Computed values

Task: estimate the HSE06 hybrid DFT result for cadmium diarsenide (CdAs₂) (space group I4₁22, No. 98).
Answer: net moment 0.00 μB per atom

Task: estimate the r2SCAN meta-GGA result for antiperovskite Rb3AuO (space group Pm-3m).
Answer: bulk modulus 18 GPa

Task: estimate the G₀W₀@r2SCAN result for BaCsSi₂NH₆F₂₂ (space group P1, No. 1).
Answer: least direct gap by G0W0 from r2SCAN 10.62 eV and excess of the least direct gap over the band gap by G0W0 from r2SCAN 0.01 eV

Q: What does r2SCAN meta-GGA give for NbTi₃As₂ (space group Pmm2, No. 25)?
A: The volume is 16.2 Å³ per atom.

Q: What does r2SCAN meta-GGA give for ZrMgYN₃ (space group C2/m, No. 12)?
A: The net moment is 0.00 μB per atom.

Q: What does r2SCAN meta-GGA give for Sr2Co2ScN3 (space group P2/m)?
A: The energy of formation is -0.90 eV per atom.

Task: estimate the r2SCAN+rVV10 result for Zn₃La₂P₄ (space group Pmn2₁, No. 31).
Answer: density 5.39 g/cm³, energy above competing phases 11 meV/atom and cohesive energy 4.06 eV/atom

Q: What does DFT (PBEsol) give for ThNi2Ir3 (space group P6/mmm) (compare: mixture)?
A: The volume in PBEsol is 15.75 Å³ per atom and the formation energy in PBEsol is -0.524 eV per atom.

Task: estimate the r2SCAN meta-GGA result for IrAu₂Pt₂O₅ (space group P4/mbm, No. 127).
Answer: density 12.77 g/cm³, energy above competing phases 405 meV/atom, cohesive energy 4.13 eV/atom and states at Fermi level 0.49 per eV per atom

Q: What does r2SCAN+rVV10 give for BeGe₂P₂ (space group C2, No. 5)?
A: The volume is 18.4 Å³ per atom.

Q: What does r2SCAN meta-GGA give for IrMg₃O₆ (space group P2₁/c, No. 14)?
A: The density is 5.93 g/cm³ and the cohesive energy is 4.97 eV/atom.

Task: estimate the r2SCAN meta-GGA result for the (100) CaSrSi surface (space group Pnma, No. 62).
Answer: surface energy 0.69 J/m²

Q: What does r2SCAN meta-GGA give for Hf₂AlO₃ (space group P1̄, No. 2)?
A: The energy of formation is -2.90 eV per atom.

Q: What does r2SCAN+rVV10 give for ZrV2S5 (space group C2/m)?
A: The density is 4.10 g/cm³, the energy above competing phases is 93 meV/atom, the cohesive energy is 5.27 eV/atom and the states at Fermi level is 0.28 per eV per atom.

Task: estimate the r2SCAN meta-GGA result for the (201̄) MoAg₂K₈S₈ surface (space group Cc, No. 9) (remark: perhaps lowered by a distortion).
Answer: surface energy 0.22 J/m²

Q: What does r2SCAN+U+rVV10 give for NiBi₂O₅ (space group P2₁/c, No. 14)?
A: The largest atomic moment is 1.67 μB, the magnetisation is 0.00 T and the lead of parallel spins over the best other order is -13 meV per magnetic atom.

Task: estimate the r2SCAN+U result for LiFeP2O7 (space group C2).
Answer: net moment 0.00 μB per atom

Q: What does r2SCAN+rVV10 give for RuBiO₅ (space group R3̄c, No. 167)?
A: The theoretical band gap is 0.00 eV.

Task: estimate the r2SCAN meta-GGA result for the (211) Ni₄VTi₅ surface (space group P4/m, No. 83).
Answer: work function 4.09 eV

Task: estimate the r2SCAN meta-GGA result for ZrNbSi2 (space group P-1).
Answer: energy of formation -0.78 eV per atom

Q: What does HSE06 hybrid DFT give for ordered Cs₁.₇₅Li₁.₂₅As₇ (space group Fd3̄m, No. 227)?
A: The volume is 41.5 Å³ per atom.

Task: estimate the r2SCAN0 result for silica (SiO₂) (space group I4̄3m, No. 217).
Answer: net moment 0.00 μB per atom

Q: What does r2SCAN+rVV10 give for the (011̄) CdBr₂Cl₃ surface (space group P1̄, No. 2)?
A: The surface energy is 0.17 J/m².

Q: What does r2SCAN+rVV10 give for Mo₂ZrO₇ (space group Pnna, No. 52)?
A: The volume is 11.8 Å³ per atom.

Task: estimate the HSE06 hybrid DFT result for Tc₃AlCu₃LaO₁₂ (space group R3̄, No. 148).
Answer: volume 10.4 Å³ per atom

Q: What does r2SCAN+rVV10 give for FeLa₂S₄ (space group C2/m, No. 12)?
A: The net moment is 0.00 μB per atom.

Task: estimate the r2SCAN meta-GGA result for Sn₂Hf (space group P4/mmm, No. 123).
Answer: volume 24.0 Å³ per atom

Q: What does r2SCAN+rVV10 give for YAgTe2 (space group R-3m) (no spin)?
A: The volume is 28.8 Å³ per atom.

Task: estimate the DFT (PBEsol) result for silver antimony sulfide (AgSbS₂) (space group P4₁22, No. 91).
Answer: shear modulus 15 GPa and Young's modulus 40 GPa

Task: estimate the r2SCAN+U+rVV10 result for ZnSbF₆ (space group P1̄, No. 2) (spin-unpolarized).
Answer: density 4.77 g/cm³

Task: estimate the r2SCAN+rVV10 result for ordered Hg₀.₂Cd₀.₈Te (space group R3m, No. 160).
Answer: theoretical band gap 0.62 eV
Experiment gives Hg0.2Cd0.8Te (alloy, F-43m) a band gap of 1.05 eV (300 K, optical transmission).

Q: What does r2SCAN+U+rVV10 give for MnPb₂O₃ (space group Pmmn, No. 59)?
A: The shear modulus is 18 GPa and the Young's modulus is 47 GPa.